Calculated properties

PET-MAD-S 1.6 (machine-learned potential) gives Ti [Im-3m] a structural energy difference ΔE relative to the hcp phase of 126.2 meV per atom.
LDA predicts that InScS3 [P63/mmc] has an atomic volume of 22.1 Å^3/atom.
PBE predicts that HfSiO4 [F-43m] has an atomic volume of 23.5 Å^3/atom. In the lab, HfSiO4 (I41/amd) shows a volume of 10.73 Å³/atom (diffraction).
PBE predicts that a sheet of Zr2VWSe8 (+1.2% biaxial strain in its plane) (remark: not the ground state) has an electron work function of 5.21 eV.
r2SCAN gives ordered In0.4Ga0.6Sb [Imm2] (-3.6% strain along the [100] axis, no transverse cell relaxation) a total energy per atom referenced to zero strain of 12.45 meV per atom and a tension-positive uniaxial stress of -3.595 GPa.
PBEsol predicts that K2FCl [P4/mmm] has a heat of formation of -2.26 eV atom⁻¹.
PBE predicts that SnVS4 [Cmmm] has an atomic volume of 21.5 Å^3/atom.
MACE-MPA-0 (machine-learned potential) gives PbCuO2 [P4/mmm] a second-order elastic constant C44 of 21.96 GPa, a Poisson's ratio (Hill) of 0.340, a polycrystalline longitudinal sound velocity of 4.159 km/s, an aggregate shear-wave velocity VS of 2.050 km/s and a Debye temperature from elastic constants of 282.9 K.
r2SCAN gives Na4MnN2S [P4/mmm] (remark: doubtful) a maximum distance from Na to its first-shell neighbors of 2.458 Å.
PBEsol predicts that NiPdPtFe [Pmmm] has a lattice constant a of 3.617 Å, a lattice constant b of 3.788 Å, a unit-cell parameter c of 3.809 Å, a ρ of 13.24 g/cm^3 and a mean nearest-neighbor separation of 2.619 Å.
PBEsol gives Al3Cu2Ir [P4/mmm] (remark: without LO-TO splitting) a highest optical phonon frequency at Γ of 379 cm-1.
PBE gives ScYSi [I4/mmm] a lowest optical-branch frequency at the BZ center (negative for an imaginary mode) of 112.4 cm-1.
PET-MAD-S 1.6 (machine-learned potential) gives ordered Ge0.625Si0.375 [P3m1] (remark: without LO-TO splitting) a highest optical phonon frequency at Γ of 480 cm-1.
PBE gives Ir20Mn3B6 [Fm-3m] a heat of formation of -0.09 eV atom⁻¹.
Stillinger-Weber (force field) gives 15R-ZnS [R3m] (-0.5% [1-100] uniaxial strain) an atomic volume of 19.7 Å^3/atom. Experimentally, unstrained ZnS (15-layer polytype, R3m) has a volume of 19.85 Å³/atom (diffraction).
MACE-MPA-0 (machine-learned potential) gives Co3La2 [Cmce] (+1% [100] uniaxial strain) a total energy per atom referenced to zero strain of 0.207 meV per atom and a tension-positive uniaxial stress of 0.335 GPa.
PBE predicts that Fe11TiLu [Imm2] has a heat of formation of -0.09 eV atom⁻¹.
PET-MAD-S 1.6 (machine-learned potential) predicts that HfTiCN [P3m1] has a lowest optical-branch frequency at the BZ center (negative for an imaginary mode) of 191.4 cm-1.
MACE-MPA-0 (machine-learned potential) predicts that CrWVN3 [P3m1] has a heat of formation of -0.57 eV atom⁻¹.
PBE gives a two-dimensional (2D) nanosheet of NbSe2 an electron work function of 5.54 eV.
PBE gives LuMnC2 [Pnma] a heat of formation of -0.08 eV atom⁻¹.
PBE+D3(BJ) predicts that ordered GaTe0.25Se0.25S0.5 [P3m1] (ε_biax = -2% in the (0001) plane) has a total energy per atom referenced to zero strain of 7.424 meV per atom and an average in-plane normal stress (+ tensile, − compressive) of -2.419 GPa.
PBEsol predicts that V2TaN3 [Cm] has a density of states within about 0.2 eV of the Fermi energy of 0.132 states/eV per atom.
PBEsol gives MoTiGe2Si2 [C2] (ε_biax = +2.4% in the (100) plane) a lattice constant a of 4.753 Å, a lattice constant b of 8.572 Å, a unit-cell parameter c of 5.044 Å, a ρ of 6.422 g/cm^3, a mean nearest-neighbor separation of 2.571 Å and a distance from titanium to the closest atom in its first coordination shell of 2.595 Å.